DFT results

In2GaSe2S, two-dimensional (2D) nanosheet, uniaxial Δa/a_0 = -0.75%, with a the shortest lattice vector by CHGNet 0.3.0 (machine-learned potential) → strain energy E_s 0.085 meV/atom, uniaxial stress (tension positive) -0.133 N/m
GaAl6PAs6 in Imm2 by DFT-PBEsol → effective mass of electrons 0.40 m_0
D023 ZrAl3 in I4/mmm, at 5 GPa by DFT (r2SCAN) → density of states within about 0.2 eV of the Fermi energy 0.246 states/eV per atom
antifluorite Li2S by DFT-PBEsol → atomic volume 15.1 Å3/atom; vs measured: volume = 15.62 Å³/atom (diffraction)
CdZn3O4 in P3m1 by DFT-PBEsol (remark: without LO-TO splitting) → top zone-centre optical mode 564 1/cm
Cs2Pb2Cl3Br3 in Pmmm, +1.6% axial strain in the [010] direction by DFT (LDA) → effective mass of electrons 0.20 m_0
Ru9Pt in P-6m2, at 1.5 GPa by DFT-PBEsol → density of states within about 0.2 eV of the Fermi energy 0.846 states/eV per atom
hcp Ru in P63/mmc by DFT (LDA) → atomic volume 13.2 Å3/atom; vs measured: volume = 13.55 Å³/atom (diffraction)
Pb3ZrSn2O9 in Cmmm by PBE+U (remark: doubtful) → harmonic average of the effective mass of holes over crystal directions 1.758 m_0
simple cubic Bi by DFT (LDA) → atomic volume 32.8 Å3/atom; vs measured: Bi (R-3m): volume = 35.38 Å³/atom (diffraction)
NbW2MoSi8 in Cmmm, +3% (100) biaxial strain by DFT-PBEsol → strain energy E_s 38.40 meV/atom, mean in-plane stress (negative in compression) 14.22 GPa
GeSb2S4 in R3m, +1% uniaxial strain along [0001] by LAK → harmonic average of the effective mass of holes over crystal directions 0.677 m_0
hexagonal close-packed Y, +1.2% (0001) biaxial strain by PET-OMat-S (machine-learned potential) → lowest ω_opt(Γ) (< 0 if imaginary) 81.12 1/cm
HfV3O8 in P-4m2 by DFT (LDA) (remark: doubtful: it includes the strain energy of another functional's geometry) → ΔH_f -2.91 eV per atom
RuNi2Cd in Fm-3m by RPBE → atomic volume 14.4 Å3/atom
Pb2Ge5Si5 in P3m1, (0001) in-plane biaxial strain of +1.6%, no out-of-plane cell relaxation by DFT-PBEsol → density of states within about 0.4 eV of the Fermi energy 0.117 states/eV per atom, strain energy E_s 5.640 meV/atom, mean in-plane stress (negative in compression) 2.296 GPa